DFT results

K2PtS2 (Immm) | r2SCAN | lattice parameter a: 3.617 angstrom | unit cell dimension b: 7.106 angstrom | unit cell dimension c: 9.402 angstrom | D_calc: 4.637 g/cc | avg. NN distance r_NN: 2.728 angstrom [measured: a = 3.59, b = 7.08, c = 9.37 Å (diffraction, on the paper's own axes)]
ScLaO₂ (R3̄m), at 12 gigapascals | PBEsol | lattice parameter a: 3.657 angstrom | unit cell dimension c: 17.94 angstrom | D_calc: 5.173 g/cc | avg. NN distance r_NN: 2.045 angstrom | average La-site bond length (6 nearest neighbors): 2.358 angstrom
Ni₂V₃ (I4/mmm), +2% [001] uniaxial strain | r2SCAN | lattice parameter a: 2.487 angstrom | unit cell dimension c: 19.45 angstrom | D_calc: 7.459 g/cc | avg. NN distance r_NN: 2.487 angstrom | shortest Ni–neighbor distance in the first coordination shell: 2.487 angstrom | longest Ni bond length in the first coordination shell: 2.605 angstrom
Cu₂Ni (I4/mmm), -0.8% [110] uniaxial strain | r2SCAN | lattice parameter a: 2.492 angstrom | unit cell dimension c: 10.65 angstrom | D_calc: 9.329 g/cc | avg. NN distance r_NN: 2.478 angstrom | shortest Cu–neighbor distance in the first coordination shell: 2.478 angstrom | longest Cu bond length in the first coordination shell: 2.540 angstrom
Sc3GaAlN5 (R3m), -1.5% uniaxial strain along [0001] | r2SCAN | lattice parameter a: 3.324 angstrom | unit cell dimension c: 40.48 angstrom | D_calc: 3.880 g/cc | avg. NN distance r_NN: 1.994 angstrom | shortest N–neighbor distance in the first coordination shell: 1.872 angstrom | longest N bond length in the first coordination shell: 2.101 angstrom
Cs2AuAs (Cmcm) | r2SCAN | lattice parameter a: 11.14 angstrom | unit cell dimension b: 7.818 angstrom | unit cell dimension c: 6.797 angstrom | D_calc: 6.035 g/cc | avg. NN distance r_NN: 3.099 angstrom
tetragonal SrC2 (I4/mmm), -1.2% biaxial strain in the (110) plane | HSE06 | lattice parameter a: 4.096 angstrom | unit cell dimension c: 6.713 angstrom | D_calc: 3.293 g/cc | avg. NN distance r_NN: 1.744 angstrom | shortest C–neighbor distance in the first coordination shell: 1.250 angstrom | longest C bond length in the first coordination shell: 1.250 angstrom [measured: unstrained SrC2 (I4/mmm): density 3.26 g/cm³ (X-ray density); unstrained SrC2 (tetragonal, I4/mmm): a = 4.11, c = 6.68 Å]
FeK₂GeTe₄ (I4̄2m), +0.5% [001] uniaxial strain | r2SCAN | lattice parameter a: 8.585 angstrom | unit cell dimension c: 7.157 angstrom | D_calc: 4.515 g/cc | avg. NN distance r_NN: 2.876 angstrom | shortest Ge–neighbor distance in the first coordination shell: 2.656 angstrom | longest Ge bond length in the first coordination shell: 2.656 angstrom
Al3GaSb2Bi2 (Fmm2), -2% uniaxial strain along [010] | HSE06 | lattice parameter a: 8.847 angstrom | unit cell dimension b: 8.665 angstrom | unit cell dimension c: 12.63 angstrom | D_calc: 5.571 g/cc | avg. NN distance r_NN: 2.683 angstrom | shortest Al–neighbor distance in the first coordination shell: 2.668 angstrom
AgCaSb (P6₃mc) | r2SCAN | lattice parameter a: 4.737 angstrom | unit cell dimension c: 7.737 angstrom | D_calc: 5.958 g/cc | avg. NN distance r_NN: 2.921 angstrom
tetradymite Bi₂Te₂S | r2SCAN+D3(BJ) | lattice parameter a: 4.255 angstrom | unit cell dimension c: 30.44 angstrom | D_calc: 7.362 g/cc | avg. NN distance r_NN: 3.015 angstrom [measured: a = 4.238, c = 29.589 Å (tetradymite), density 7.4 g/cm³ (tetradymite)]
GeSi4C4Sn (I-4) | r2SCAN | lattice parameter a: 7.429 angstrom | unit cell dimension c: 4.756 angstrom | D_calc: 4.450 g/cc | avg. NN distance r_NN: 1.982 angstrom | shortest Si–neighbor distance in the first coordination shell: 1.916 angstrom | longest Si bond length in the first coordination shell: 1.935 angstrom
IrCoTa₂Zr₂Si₄ (C222) | r2SCAN | lattice parameter a: 5.470 angstrom | unit cell dimension b: 10.86 angstrom | unit cell dimension c: 5.457 angstrom | D_calc: 9.301 g/cc | avg. NN distance r_NN: 2.495 angstrom
CdPb₃S₂Se₂ (R3m), -1.5% [112̄0] uniaxial strain | HSE06 | lattice parameter a: 4.207 angstrom | unit cell dimension c: 41.38 angstrom | D_calc: 7.592 g/cc | avg. NN distance r_NN: 2.914 angstrom | shortest Pb–neighbor distance in the first coordination shell: 2.940 angstrom | longest Pb bond length in the first coordination shell: 3.073 angstrom
MoW₂Nb₃ (P2/m), +2.25% [001] uniaxial strain | r2SCAN | lattice parameter a: 2.768 angstrom | unit cell dimension b: 4.531 angstrom | unit cell dimension c: 8.071 angstrom | D_calc: 12.18 g/cc | avg. NN distance r_NN: 2.752 angstrom | shortest W–neighbor distance in the first coordination shell: 2.723 angstrom
In₂Ti₂N (R3̄m) | r2SCAN | lattice parameter a: 3.138 angstrom | unit cell dimension c: 28.96 angstrom | D_calc: 6.845 g/cc | avg. NN distance r_NN: 2.390 angstrom
Re5Ga (Cmmm), -1.5% biaxial strain in the (100) plane | r2SCAN | lattice parameter a: 4.049 angstrom | unit cell dimension b: 10.87 angstrom | unit cell dimension c: 3.946 angstrom | D_calc: 19.14 g/cc | avg. NN distance r_NN: 2.659 angstrom | shortest Re–neighbor distance in the first coordination shell: 2.641 angstrom
InSc₂N₃ (I4/mmm) | r2SCAN | lattice parameter a: 3.223 angstrom | unit cell dimension c: 13.75 angstrom | D_calc: 5.738 g/cc | avg. NN distance r_NN: 2.237 angstrom | shortest N–neighbor distance in the first coordination shell: 2.216 angstrom | longest N bond length in the first coordination shell: 2.352 angstrom
TiHf₂Se₃Te₃ (P3m1), +1.5% [112̄0] uniaxial strain | r2SCAN+D3(BJ) | lattice parameter a: 3.794 angstrom | unit cell dimension c: 19.41 angstrom | D_calc: 6.971 g/cc | avg. NN distance r_NN: 2.719 angstrom | shortest Se–neighbor distance in the first coordination shell: 2.648 angstrom | longest Se bond length in the first coordination shell: 2.687 angstrom
double perovskite La₂MgGeO₆ | r2SCAN | lattice parameter a: 5.521 angstrom | unit cell dimension c: 13.33 angstrom | D_calc: 6.663 g/cc | avg. NN distance r_NN: 2.019 angstrom | shortest O–neighbor distance in the first coordination shell: 1.894 angstrom | longest O bond length in the first coordination shell: 2.044 angstrom
AlIn₂P₃ (P3̄m1), -1% (0001) biaxial strain | r2SCAN | lattice parameter a: 3.744 angstrom | unit cell dimension c: 9.364 angstrom | D_calc: 5.106 g/cc | avg. NN distance r_NN: 2.632 angstrom | shortest Al–neighbor distance in the first coordination shell: 2.556 angstrom | longest Al bond length in the first coordination shell: 2.556 angstrom
Al₂PtNb (P4/mmm), -1.5% [001] uniaxial strain | r2SCAN | lattice parameter a: 2.941 angstrom | unit cell dimension c: 7.178 angstrom | D_calc: 9.143 g/cc | avg. NN distance r_NN: 2.691 angstrom | shortest Nb–neighbor distance in the first coordination shell: 2.869 angstrom | longest Nb bond length in the first coordination shell: 2.941 angstrom
SiCN₂ (Pmn2₁) | r2SCAN | lattice parameter a: 2.634 angstrom | unit cell dimension b: 4.424 angstrom | unit cell dimension c: 6.131 angstrom | D_calc: 3.167 g/cc | avg. NN distance r_NN: 1.537 angstrom | shortest C–neighbor distance in the first coordination shell: 1.459 angstrom
Y₃Ca (P6̄m2) | r2SCAN | lattice parameter a: 3.686 angstrom | unit cell dimension c: 12.03 angstrom | D_calc: 3.598 g/cc | avg. NN distance r_NN: 3.568 angstrom
ZrAg₃NaSe₄ (P4̄3m) | r2SCAN | lattice parameter a: 6.315 angstrom | D_calc: 4.971 g/cc | avg. NN distance r_NN: 2.639 angstrom | shortest Se–neighbor distance in the first coordination shell: 2.559 angstrom | longest Se bond length in the first coordination shell: 2.909 angstrom
MnVSe₂ (P4̄m2) | rVV10 | lattice parameter a: 3.631 angstrom | unit cell dimension c: 6.093 angstrom | D_calc: 5.452 g/cc | avg. NN distance r_NN: 2.480 angstrom
Si2CGe (P-4m2), at 5 GPa | r2SCAN | lattice parameter a: 3.404 angstrom | unit cell dimension c: 5.009 angstrom | D_calc: 4.027 g/cc | avg. NN distance r_NN: 2.046 angstrom | shortest Si–neighbor distance in the first coordination shell: 1.969 angstrom | longest Si bond length in the first coordination shell: 1.969 angstrom
V2CuS4 (Imm2) | r2SCAN | lattice parameter a: 3.203 angstrom | unit cell dimension b: 14.30 angstrom | unit cell dimension c: 5.557 angstrom | D_calc: 3.832 g/cc | avg. NN distance r_NN: 2.250 angstrom | shortest S–neighbor distance in the first coordination shell: 2.128 angstrom [measured: V2CuS4 (spinel, Fd-3m): density 4.12 g/cm³ (X-ray density)]
chalcopyrite GaCuTe₂ (I4̄2d), -1.5% [110] uniaxial strain | HSE06 | lattice parameter a: 6.018 angstrom | unit cell dimension c: 12.13 angstrom | D_calc: 5.876 g/cc | avg. NN distance r_NN: 2.596 angstrom | shortest Te–neighbor distance in the first coordination shell: 2.584 angstrom | longest Te bond length in the first coordination shell: 2.642 angstrom [measured: unstrained GaCuTe2 (chalcopyrite, I-42d): a = 6.016, c = 11.927 Å, density 5.99 g/cm³]
TaNbCu3Al3 (P4mm), +1.5% biaxial strain in the (001) plane | r2SCAN | lattice parameter a: 3.903 angstrom | unit cell dimension c: 7.787 angstrom | D_calc: 7.637 g/cc | avg. NN distance r_NN: 2.642 angstrom | shortest Cu–neighbor distance in the first coordination shell: 2.563 angstrom | longest Cu bond length in the first coordination shell: 2.902 angstrom
SnSi₄Ge₂C (Pm), +2% (001) biaxial strain | r2SCAN | lattice parameter a: 6.335 angstrom | unit cell dimension b: 3.855 angstrom | unit cell dimension c: 6.585 angstrom | D_calc: 4.009 g/cc | avg. NN distance r_NN: 2.197 angstrom | shortest Si–neighbor distance in the first coordination shell: 1.889 angstrom
AlScCO (P6₃mc) | r2SCAN | lattice parameter a: 3.248 angstrom | unit cell dimension c: 10.19 angstrom | D_calc: 3.565 g/cc | avg. NN distance r_NN: 1.949 angstrom